{"formula": "AgCl", "sg": "Pm-3m", "experiment": "AgCl (Fm-3m): volume 21.33 Å³/atom (diffraction)", "xc": "r²SCAN+rVV10", "volume [Å³/atom]": 19.1}
{"formula": "Cs2RhTlH6", "sg": "Fm-3m", "xc": "G0W0@r²SCAN (with r²SCAN's spin-orbit coupling added)", "computed minimum direct band gap (G0W0+SOC) [eV]": 2.60, "computed difference between the direct and fundamental band gaps (G0W0+SOC) [eV]": 0.14}
{"formula": "InI", "sg": "Cmcm, #63", "xc": "HSE06", "computed minimum direct band gap [eV]": 1.68}
{"formula": "PSeCl9", "sg": "Ima2, #46", "xc": "r²SCAN+D4", "ρ [g/cm3]": 2.45, "formation energy ΔE_cp relative to the most competing phases [meV per atom]": -16}
{"formula": "SrLa2S2F4", "sg": "I4/mmm, #139", "xc": "r2SCAN", "electronic dielectric permittivity ε_el (r2SCAN meta-GGA)": 4.16}
{"formula": "CsCo2VS6", "sg": "Cm, #8", "case": "temperature: 300", "xc": "Boltzmann equation in PET-MAD, on a structure that the potential relaxed and DFT didn't", "coherence (tunnelling) conductivity normalised to total κ_L at 300 K (BTE, MLIP force constants) [%]": 13, "four-phonon scattering rate normalized to the total rate for heat-carrying phonons at 300 K (BTE with MLP force constants) [%]": 5, "Λ_50 at 300 K (phonon BTE, MLIP) [nm]": 9.2}
{"formula": "LiAlSi", "sg": "P4/nmm, #129", "xc": "PBEsol", "E_form [eV atom⁻¹]": -0.15}
{"formula": "Y2GeCl2", "sg": "R-3m, #166", "xc": "r²SCAN+rVV10", "net magnetization [Bohr magnetons per atom]": 0.00}
{"formula": "Sb2Te2S", "sg": "R-3m, #166", "xc": "rev-vdW-DF2", "net magnetization [Bohr magnetons per atom]": 0.00}
{"formula": "CaAl2S4", "sg": "I-4, #82", "case": "compare: structure", "xc": "RPBE", "RPBE equilibrium volume [Å³/atom]": 25.64, "RPBE enthalpy of formation ΔH_f at 0 K [eV atom⁻¹]": -1.337}
{"formula": "CsYO2", "sg": "R-3m, #166", "xc": "r2SCAN", "volume [Å³/atom]": 18.5}
{"formula": "TlZnGaSe4", "sg": "I-4, #82", "xc": "r²SCAN, averaged at 300 K", "direction-averaged hole mass [m_e]": 0.66}
{"formula": "ThNF", "sg": "R-3m", "xc": "r²SCAN+rVV10", "lowest optical phonon frequency at Γ [cm-1]": 100, "highest zone-centre vibrational frequency including the LO shift [cm-1]": 634, "minimum principal static dielectric constant ε_s,min": 15.31}
{"formula": "IrTe2", "sg": "C2/m", "xc": "r2SCAN", "solar-weighted absorptance of a planar surface [%]": 52, "−Re(ε)/Im(ε) at a wavelength of 250 nm": 0.14, "reflectivity at 250 nm [%]": 44, "visible light transmittance of a film 10 nm thick [%]": 21, "absolute reflectance anisotropy between polarizations at 250 nm [points]": 7}
{"formula": "K2ZnI2F2", "sg": "I4/mmm", "xc": "optB86b-vdW", "net magnetization [Bohr magnetons per atom]": 0.00}
{"formula": "CsTc2As2", "sg": "I4/mmm, #139", "xc": "r2SCAN", "volume [Å³/atom]": 24.0}
{"formula": "ThIrSb", "sg": "P-62m", "xc": "r2SCAN", "volume [Å³/atom]": 23.2}
{"formula": "Li2CoRhS4", "sg": "P-3m1, #164", "xc": "r2SCAN", "E_form [eV atom⁻¹]": -0.92}
{"formula": "BiSeI", "sg": "Pnma, #62", "xc": "r²SCAN+rVV10", "lowest optical phonon frequency at Γ [cm-1]": 23, "highest zone-centre vibrational frequency including the LO shift [cm-1]": 194}
{"formula": "RaIn2Ga2", "sg": "I4/mmm, #139", "xc": "PBEsol", "logarithmically averaged phonon energy ħω_log [meV]": 10.3, "λ_ep⟨(ħω)²⟩ [meV²]": 42}
{"formula": "NaPOS2", "sg": "P2_1, #4", "case": "gap: G0W0", "xc": "the Bethe-Salpeter equation (on r²SCAN's bands)", "BSE binding energy of the lowest singlet exciton [eV]": 1.554, "E(S_1) − E(T_1) [meV]": 484.8}
{"formula": "K3Au2(CN)2", "sg": "C2/m, #12", "xc": "r2SCAN", "volume [Å³/atom]": 24.9}
{"formula": "tetragonal Na3PS4", "sg": "P-421c", "experiment": "Na3PS4 (cubic, I-43m): density 2.2 g/cm³ (approximate value)", "xc": "r2SCAN", "ρ [g/cm3]": 2.22, "formation energy ΔE_cp relative to the most competing phases [meV per atom]": -46, "cohesive energy E_c [eV atom⁻¹]": 3.36}
{"formula": "KO2H4Cl3", "sg": "P2/m, #10", "xc": "PET-MAD, harmonic, on a structure that the potential relaxed and DFT didn't", "minimum optical mode frequency at Γ from a machine-learning force field (MLFF, imaginary modes negative) [cm-1]": -76, "MLIP highest zone-center phonon frequency without the non-analytical correction [cm-1]": 3772, "lowest cell-doubling zone-boundary phonon frequency (MLIP, imaginary modes shown as negative) [cm-1]": -40, "wavenumber of the largest imaginary mode from a machine-learned force field (written as negative, 0 if absent) [cm-1]": -76, "upper limit of the phonon spectrum predicted by an ML potential [cm-1]": 3785}